First-principles data

Crystal  Space group  System  Theory  Cell volume per atom [Å³ per atom]  experiment
hexagonal AmBr3  No. 176  -  LDA+U  27.3  -
rhombohedral RhV3Hf2  No. 166  under biaxial strain of +1% in the (0001) plane  PET-OMAD-S (machine-learned potential)  15.9  -
cubic Ni7Mn  No. 225  -  HSEsol  10.8  -
orthorhombic RuUB4  No. 65  -  r²SCAN  10.0  -
Cu3Au-type InPt3  -  uniaxially strained by +1.6% along [110]  PET-OMAD-S (machine-learned potential)  16.0  unstrained InPt3 (Pm-3m): volume 15.86 Å³/atom (diffraction)
CoCu  R-3m  -  PET-OMat-S (machine-learned potential)  11.3  -
tetragonal Bi2Yb4O  No. 139  -  r²SCAN  24.8  -
rhombohedral AlIn6P5Sb2  No. 160  -  r²SCAN  27.5  -
cubic CoNi  No. 221  -  r²SCAN  11.0  -
monoclinic HgCd2S2Te  No. 8  under an applied pressure of 3 GPa  Stillinger-Weber (force field)  26.3  -
tetragonal Cu3Co3Fe2  No. 115  -  PET-OMat-S (machine-learned potential)  11.4  -
rhombohedral CuAg4Cl5  No. 160  -  MACE-MPA-0 (machine-learned potential)  26.1  -